First-principles data

Within WC, U<sub>2</sub>NiZnSn<sub>2</sub> in P-6m2 is found to have a net spin moment of 0.80 μB per atom.
Within rSCAN, CdGaSbSe in R3m (remark: doubtful: it includes the strain energy of another functional's geometry) is found to have a heat of formation of -0.48 eV/atom.
Within HSE06, ZnS in P6<sub>3</sub>mc (at 5 GPa) is found to have a theoretical bandgap energy of 3.68 eV. Experiment gives ZnS (zincblende, F-43m) at ambient pressure a band gap of 3.68 eV (300 K).
A-type Y<sub>2</sub>O<sub>3</sub> was studied in LDA+U, where its theoretical minimum direct band gap equals 4.658 eV. As measured, Y2O3 (Ia-3) has a band gap of 5.5 eV.
Within r2SCAN, WCoPt<sub>2</sub> in I4/mmm (alternating spin-up and spin-down (101) planes) is found to have a theoretical bandgap energy of 0.00 eV.
Heusler TiCo2Sn in Fm-3m (+3% biaxial strain in the (110) plane) was studied in PBEsol, where its net spin moment equals 0.50 μB per atom. When unstrained TiCo2Sn (full Heusler, Fm-3m) is measured, the saturation moment per atom is 0.49 μB.
Heusler Co2FeGe in Fm-3m was studied in r2SCAN, where its ρ<sub>calc</sub> equals 8.821 g/cm^3, its average nearest-neighbor distance ⟨d<sub>NN</sub>⟩ equals 2.470 Å, its cell length a equals 5.703 Å and its mean distance d<sub>avg</sub> of the 8 nearest atoms from the Ge site equals 2.470 Å. Measurements on it find a = 5.743 Å.
Within HSE06, Mg<sub>2</sub>Y<sub>6</sub>N in Fm-3m is found to have a Hill-averaged Poisson ratio of 0.201, a polycrystalline longitudinal sound velocity of 5.086 km/s, a transverse elastic wave velocity in the polycrystal of 3.113 km/s and a θ<sub>D</sub> from elastic constants of 341.5 K.
Within r2SCAN+rVV10, C<sub>12</sub>H<sub>12</sub>Br<sub>4</sub>CuN<sub>2</sub> in P-1 (under biaxial strain of +1.6% in the (100) plane, other dimensions fixed) (remark: doubtful: a missing or small moment may come from starting with too little spin, or none) is found to have a near-Fermi-level density of states (DOS, window half-width ≈ 0.4 eV) of 0.090 states/eV per atom.
Within HSE06, HfTaNbWC<sub>4</sub> in Cm (-1.5% uniaxial strain parallel to [001]) is found to have a volume per atom of 11.0 Å^3/atom.
RuCo<sub>3</sub>Ag in R3m (at 2 GPa) was studied in LDA, where its net spin moment equals 0.93 μB per atom.
Ta2SnSe4 in Imm2 (+2.4% biaxial strain in the (100) plane) was studied in r2SCAN, where its volume per atom equals 25.0 Å^3/atom.
Within PBEsol, K<sub>2</sub>BiSbO<sub>4</sub> in C2 is found to have a theoretical bandgap energy of 1.65 eV.
CoAg<sub>4</sub>Al<sub>3</sub> in R3m (alternating spin-up and spin-down (0001) planes) was studied in PBEsol, where its near-Fermi-level density of states (DOS, window half-width ≈ 0.4 eV) equals 0.430 states/eV per atom, its largest atomic spin magnetic moment equals 0.599 μ_B and its E − E(FM start) equals 14.65 meV per Co atom.
SmSF in P4/nmm was studied in PBEsol, where its near-Fermi-level density of states (DOS, window half-width ≈ 0.2 eV) equals 2.958 states/eV per atom, its spin polarisation near the Fermi level equals 99.01 % and its largest atomic spin magnetic moment equals 5.118 μ_B.
Ca<sub>2</sub>Ta<sub>2</sub>O<sub>7</sub> in C2/m was studied in r2SCAN, where its volume per atom equals 16.2 Å^3/atom. Experiment gives Ca2Ta2O7 (Fd-3m) a volume of 12.67 Å³/atom (diffraction).
Within HSE12s, CaMgAl<sub>4</sub> in F-43m is found to have a theoretical bandgap energy of 0.00 eV.
Within HSE06, RbK4AuAs2 in R-3m is found to have a heat of formation of -0.47 eV/atom.
Ta<sub>5</sub>TiGa<sub>2</sub>C<sub>2</sub> in Amm2 was studied in r2SCAN+SOC, where its volume per atom equals 14.5 Å^3/atom.
Within PET-OMat-S (machine-learned potential), Ni<sub>7</sub>Ag in Fm-3m is found to have a volume per atom of 11.6 Å^3/atom.
Within r2SCAN, Nb<sub>2</sub>V<sub>2</sub>PdIn in Cmm2 is found to have a cell length a of 3.368 Å, a b lattice parameter of 13.72 Å, a cell length c of 8.492 Å, a ρ<sub>calc</sub> of 8.613 g/cm^3, an average nearest-neighbor distance ⟨d<sub>NN</sub>⟩ of 2.655 Å and a minimum first-shell distance around Pd of 2.674 Å.
Within r2SCAN, Sc<sub>4</sub>Pd<sub>2</sub>AgIn in R-3m (+1% biaxial strain parallel to (11-20)) is found to have a near-Fermi-level density of states (DOS, window half-width ≈ 0.2 eV) of 0.626 states/eV per atom, a strain energy of 1.508 meV/atom and an average in-plane stress (tensile positive) of 1.286 GPa.
CoNi2Al8 in P-1 (on the lattice of CoNi2Sn8) was studied in PBEsol, where its bulk elastic modulus equals 17 GPa.
B11 TiAg was studied in HLE17, where its near-Fermi-level density of states (DOS, window half-width ≈ 0.2 eV) equals 0.785 states/eV per atom.
Within AM05, Pd<sub>3</sub>InSn<sub>2</sub>Sb<sub>6</sub> in R-3 is found to have a theoretical bandgap energy of 0.00 eV.
Within GFN1-xTB (tight binding), Al<sub>8</sub>P<sub>2</sub>As<sub>4</sub>BiSb in I-42m is found to have a lowest zone-center optical phonon frequency (negative if imaginary) of -28.38 cm⁻¹.
Within rMS-RPBEl, WMoCo2 in P4/mmm is found to have a volume per atom of 12.8 Å^3/atom.
Within CHGNet 0.3.0 (machine-learned potential), Ba<sub>3</sub>SrNi<sub>2</sub>Bi<sub>2</sub>O<sub>12</sub> in P-4m2 is found to have a volume per atom of 14.5 Å^3/atom.
HfTiNbSn in P4mm (-1.6% biaxial strain parallel to (001)) was studied in HISS, where its volume per atom equals 19.0 Å^3/atom.
LuCo3CuC in P6/mmm (+1.6% uniaxial strain along [0001]) was studied in r2SCAN, where its volume per atom equals 11.8 Å^3/atom.
NiAgCu6 in Pmm2 (+2% biaxial strain in the (010) plane) was studied in MACE-MPA-0 (machine-learned potential), where its strain energy equals 7.366 meV/atom and its average in-plane stress (tensile positive) equals 4.389 GPa.
Pb2S3 in C2/c was studied in M06-SX, where its theoretical bandgap energy equals 1.39 eV.